Q: What does hybrid DFT (HSE06) give for a nanosheet of Bi₂As₂SeTe₅ (remark: doubtful)?
A: The electron affinity χ is 4.16 eV.

Q: What does PET-OMAD-S (machine-learned potential) give for orthorhombic MgSiAs₂ (Pna2₁, no. 33) (remark: without LO-TO splitting)?
A: The top zone-centre optical mode is 400 cm⁻¹.

Q: What does PBEsol+SOC give for hexagonal AcN (P6₃mc, no. 186)?
A: The mean density of states in a window of roughly ±0.2 eV centred on EF is 0.082 states/eV per atom.

Task: estimate the DFT-PBEsol result for monoclinic Ge₃Si₃N₈ (C2, no. 5) ([001] axis strained uniaxially by +1.6%).
Answer: low-frequency dielectric constant 10.7

Q: What does rev-vdW-DF2 give for rhombohedral Si₇C₆Ge (R3m, no. 160) (pressurized to 8 GPa) (remark: doubtful: the cell's symmetry or starting geometry may have kept it from a lower structure)?
A: The mean atomic volume is 11.0 Å³/atom.

Q: What does AM05 give for orthorhombic Zr₃N₂O₃ (Cmc2₁, no. 36)?
A: The theoretical electronic band gap is 2.78 eV.

Task: estimate the DFT-PBEsol result for monoclinic Ti₂NiAl₅ (P2, no. 3) (pressurized to 8 GPa).
Answer: mean atomic volume 14.1 Å³/atom

Experimentally, TiO2 (rutile, P42/mnm) has a highest zone-centre phonon of 826 cm⁻¹ (single crystal, B2g mode).
Q: What does DFT-PBEsol give for TiO2 (P42/nmc) (remark: without LO-TO splitting)?
A: The top zone-centre optical mode is 674 cm⁻¹.

Q: What does DFT-PBE give for monoclinic Mn₂STe (Pm, no. 6) ([100] axis strained uniaxially by +1.5%)?
A: The highest spin moment of any atom is 3.767 μB, the energy relative to the unstrained structure is 0.758 meV atom⁻¹ and the uniaxial stress (tension positive) is 0.641 GPa.

Q: What does DFT-PBE give for rhombohedral CuInC₂O₆ (R-3, no. 148)?
A: The ΔHf is -1.22 eV atom⁻¹.

Q: What does DFT-PBE give for In4AlGa3P6As2 (Pm) (-1.6% biaxial strain in the (001) plane)?
A: The theoretical electronic band gap is 0.17 eV.

In experiments on unstrained CsSnI3 (Pnma), the volume is 43.59 Å³/atom (300 K, diffraction).
Q: What does PET-MAD-S 1.6 (machine-learned potential) give for cubic CsSnI₃ (-2.4% isotropic strain within the (111) plane)?
A: The mean atomic volume is 47.2 Å³/atom.

Q: What does DFT-PBE give for hexagonal Cd₃ZnO₄ (P-6m2, no. 187) (remark: doubtful)?
A: The mean density of states in a window of roughly ±0.2 eV centred on EF is 0.029 states/eV per atom.

Q: What does PBE+D4 give for monoclinic Sr₂SeSO₂ (Cc, no. 9) (+1% isotropic strain within the (001) plane)?
A: The theoretical electronic band gap is 1.14 eV.

Task: estimate the r2SCAN+D3(BJ) result for monoclinic Hf₃ZrSe₈ (C2/m, no. 12) (-2% isotropic strain within the (100) plane).
Answer: mean atomic volume 24.4 Å³/atom

Q: What does MACE-MPA-0+D3(BJ) (machine-learned potential) give for monoclinic MgCd₂SeTe₂ (Cm, no. 8)?
A: The mean atomic volume is 32.1 Å³/atom.

Q: What does DFT (LDA) give for hexagonal Zn₂Br₃I (P-6m2, no. 187)?
A: The ΔHf is -0.77 eV atom⁻¹.

Q: What does DFT-PBEsol give for HfMoCSi (R3m)?
A: The mean density of states in a window of roughly ±0.2 eV centred on EF is 0.439 states/eV per atom and the mean magnitude of the group velocity on the Fermi surface is 3.649 10⁵ m/s.

Task: estimate the DFT-PBE result for orthorhombic Ba₄BiAs (Cmcm, no. 63) (+0.75% isotropic strain within the (100) plane).
Answer: longest Ba–neighbour distance in the first coordination sphere 4.397 Å and εzz (z normal to the (100) plane) -0.382 %

When PbS (Fm-3m) is measured, the Poisson's ratio is 0.27 (cubic, polycrystal, 293 K), the longitudinal speed of sound is 3.649 km/s (295 K, Voigt-Reuss-Hill average of measured elastic constants), the transverse speed of sound is 2.05 km/s (from the shear modulus and density) and the Debye temperature is 225 K (NaCl type, calorimetric).
Q: What does DFT-PBE give for rocksalt PbS?
A: The Poisson's ratio (Hill) is 0.260, the longitudinal wave velocity of the polycrystalline aggregate is 3.567 km/s, the polycrystalline transverse sound velocity is 2.032 km/s and the Debye temperature (elastic) is 224.1 K.

Q: What does PET-OMat-S (machine-learned potential) give for monoclinic GeSi₂C₂Sn (Cm, no. 8) (-0.75% isotropic strain within the (100) plane)?
A: The mean atomic volume is 15.2 Å³/atom.

Task: estimate the DFT (r2SCAN) result for monoclinic TiNbMoSi₆ (P2, no. 3) (+2.25% isotropic strain within the (001) plane).
Answer: cell length a 4.814 Å, b lattice parameter 6.652 Å, c-axis lattice parameter 4.715 Å, ρ 5.174 g/cc, mean nearest-neighbour (NN) spacing 2.580 Å and minimum distance from Ti to its nearest neighbors 2.608 Å

As measured, ZrO2 (Pca21) has a volume of 11.28 Å³/atom (diffraction).
Q: What does DFT-PBEsol give for orthorhombic ZrO₂ (Pca2₁, no. 29)?
A: The mean atomic volume is 11.2 Å³/atom.

Task: estimate the DFT-PBEsol result for InAl4P5 (R3m) (+1% uniaxial strain along [0001]).
Answer: cell length a 3.916 Å, c-axis lattice parameter 48.59 Å, ρ 2.915 g/cc, mean nearest-neighbour (NN) spacing 2.389 Å, minimum distance from In to its nearest neighbors 2.479 Å and longest In–neighbour distance in the first coordination sphere 2.551 Å

Q: What does RPBE give for cubic NiSiC (F-43m, no. 216)?
A: The theoretical electronic band gap is 0.00 eV.

Experiment gives BaSi2 (phase not stated) at ambient pressure a band gap of 1.3 eV (approximate value).
Task: estimate the DFT-PBE result for hexagonal BaSi₂ (P6/mmm, no. 191) (pressurized to 0.5 GPa).
Answer: theoretical electronic band gap 0.00 eV

Q: What does DFT (r2SCAN) give for triclinic Li₄AlGa₃O₈ (P1, no. 1)?
A: The cell length a is 4.979 Å, the b lattice parameter is 5.368 Å, the c-axis lattice parameter is 6.332 Å, the ρ is 3.845 g/cc, the mean nearest-neighbour (NN) spacing is 1.853 Å and the minimum distance from Al to its nearest neighbors is 1.766 Å.

Task: estimate the DFT-PBE result for tetragonal Pb₂HfNbO₆ (P4/mmm, no. 123) ([001] axis strained uniaxially by +0.5%).
Answer: D(EF) 0.396 states/eV per atom

Q: What does DFT (LDA) give for trigonal CrFeAs₂ (P-3m1, no. 164) (remark: doubtful: it includes the strain energy of another functional's geometry)?
A: The ΔHf is -0.05 eV atom⁻¹.

Q: What does DFT-PBE give for trigonal Ca₂SbCl (P3m1, no. 156)?
A: The ΔHf is -1.47 eV atom⁻¹.

Q: What does DFT (r2SCAN) give for monoclinic Sn₂Si₄C₅Ge (Cm, no. 8) (shear strain of +2.25% between the [010] and [100] directions)?
A: The energy relative to the unstrained structure is 2.087 meV atom⁻¹ and the tangential stress is 2.171 GPa.

Task: estimate the DFT-PBEsol result for tetragonal HfTiCu₂Ge₂ (I4mm, no. 107) (+2.4% isotropic strain within the (110) plane).
Answer: εzz (z normal to the (110) plane) -0.851 %